Computed values

formula  symmetry  system  functional  remark  result  experiment
HfRhNiCu  Pmmm  biaxially strained by -1.6% in the (001) plane  HSE  -  D(E) averaged from about 0.2 eV below to about 0.2 eV above EF 0.151 states/eV per atom; ⟨vF⟩ 4.487 10⁵ m/s; E(ε) − E(0) 6.114 meV per atom; mean in-plane normal stress in the tension-positive convention -4.593 GPa  -
Ta2V2C3  R3m  -  GGA-PBEsol  -  volume per atom 11 Å³/atom  -
Ga4GeO4  I-4  -  GGA-PBEsol  doubtful  relative permittivity εr (electronic contribution, averaged over directions) 6.595; mean long-wavelength refractive index 2.568  -
MgZnPb2As4  I-4  +2.4% strain applied along the [100] axis  r²SCAN+rVV10  -  E(ε) − E(0) 1.942 meV per atom; stress along the uniaxial loading direction (positive for tension) 0.981 GPa  -
InAlTe3  P2_1/m  -  SCAN  -  computed minimum direct band gap 0.889 eV  -
Co4AlInGaGe  Pmm2  -  r²SCAN  -  magnetic moment per atom 0.3 Bohr magnetons per atom  -
Zr3Pt6Fe2Co  C2/m  -  GGA-PBEsol  -  volume per atom 15 Å³/atom  -
Te (tellurium)  P3_121  at 1 gigapascals  LDA  without LO-TO splitting  highest-frequency Γ mode without LO–TO splitting 125 cm-1  Te (crystalline tellurium, P3121) at ambient pressure: highest zone-centre phonon = 142 cm⁻¹ (Raman scattering)
tetragonal PbTiO3  P4mm  +4.5% biaxial strain in the (110) plane, other dimensions held  SCAN+rVV10  -  computed minimum direct band gap 2.761 eV  -
BiAsSe  C2/m  at 1.5 GPa  BEEF-vdW  without LO-TO splitting  highest-frequency Γ mode without LO–TO splitting 213 cm-1  -
NdNiSi3  I4mm  -  r²SCAN  -  volume per atom 16 Å³/atom  -
L12 TiIr3  Pm-3m  at 5 gigapascals  vdW-DF2  without LO-TO splitting  highest-frequency Γ mode without LO–TO splitting 167 cm-1  -
α-gallium(III) nitride  -  -  PBEsol on HSE06 bands with spin–orbit coupling  -  hole mobility perpendicular to the c axis at 300 K 66.86 cm² V⁻¹ s⁻¹; hole drift mobility μp (∥ c, T = 300 K) 52.98 cm² V⁻¹ s⁻¹; hole mobility parallel to the applied stress at 300 K 66.86 cm² V⁻¹ s⁻¹; mean transverse hole mobility μh (⊥ loading axis, T = 300 K) 59.92 cm² V⁻¹ s⁻¹  hole mobility = 30 cm²/(V s) (wurtzite, highest value), hole mobility = 10 cm²/(V s), hole mobility = 10 cm²/(V s) (hexagonal, 300 K)
Co4CuAgAl4  Pm  -  HISS  doubtful: the cell isn't fully relaxed  magnetic moment per atom 0.7 Bohr magnetons per atom  -
ilmenite-type LN  -  biaxially strained by +1% in the (0001) plane  r²SCAN  -  out-of-plane strain normal to (0001) -0.279 %  -
HgSnS2  R-3m  -  r²SCAN+rVV10+SOC  -  formation energy per atom -0.3 eV atom⁻¹  -
Mg5ZnS2Te4  Cm  -  PET-OMat-S+D3(BJ) (machine-learned potential)  -  formation energy per atom -0.9 eV atom⁻¹  -
YTiIr2  P4/mmm  -  LDA  -  wavenumber of the lowest-lying optical phonon at the Brillouin zone centre (negative if imaginary) 92.55 cm-1  -
LaNi2Ge  R-3m  -  PET-OMat-S (machine-learned potential)  -  wavenumber of the lowest-lying optical phonon at the Brillouin zone centre (negative if imaginary) 84.56 cm-1  -
GaBAs2  R3m  -  r²SCAN+D3(BJ)  -  computed E_gap 0.6 eV  -
BaMgAl  I4/mmm  -1% uniaxial strain along [110]  PET-OMAD-S (machine-learned potential)  without LO-TO splitting  highest-frequency Γ mode without LO–TO splitting 292 cm-1  -
Zr2HfN  P63/mmc  -  MS-PBEl  -  D(E) averaged from about 0.2 eV below to about 0.2 eV above EF 0.900 states/eV per atom  -
InAu2Bi  Pmmn  -  HSE  -  D(E) averaged from about 0.2 eV below to about 0.2 eV above EF 0.302 states/eV per atom  -
SrCa2NAs  P4/mmm  -  LDA  -  computed E_gap 0.2 eV  -
Nb5Mo3  P4/mmm  -  HSE  -  D(E) averaged from about 0.2 eV below to about 0.2 eV above EF 0.660 states/eV per atom  -
HgP2  P6_3/mmc  -  HISS+SOC  doubtful: it relaxed to a cell whose proportions differ from the given one's by over 8%; without LO-TO splitting  highest-frequency Γ mode without LO–TO splitting 566 cm-1  -
Ca4Cu3AuGa2  Cm  biaxially strained by +2% in the (001) plane  BEEF-vdW  -  D(E) averaged from about 0.2 eV below to about 0.2 eV above EF 0.481 states/eV per atom; E(ε) − E(0) 4.162 meV per atom; mean in-plane normal stress in the tension-positive convention 1.575 GPa  -
BaSiSe3  C2/m  -  revM11  -  computed E_gap 7.8 eV  -
Sr2CuSn3  Cm  -  r²SCAN  -  formation energy per atom -0.5 eV atom⁻¹  -
cubic Hf3N4  I-43d  +1.5% uniaxial strain along [110]  HSE  -  computed minimum direct band gap 1.917 eV; E(ε) − E(0) 2.159 meV per atom; stress along the uniaxial loading direction (positive for tension) 4.072 GPa  unstrained Hf3N4 (I-43d): band gap = 2.05 eV (soft X-ray absorption and emission spectroscopy)
KRhSe2  R3m  -  HSE12  without LO-TO splitting  highest-frequency Γ mode without LO–TO splitting 256 cm-1  -
La2NiGa  Amm2  -  OFR2  -  formation energy per atom -0.4 eV atom⁻¹  -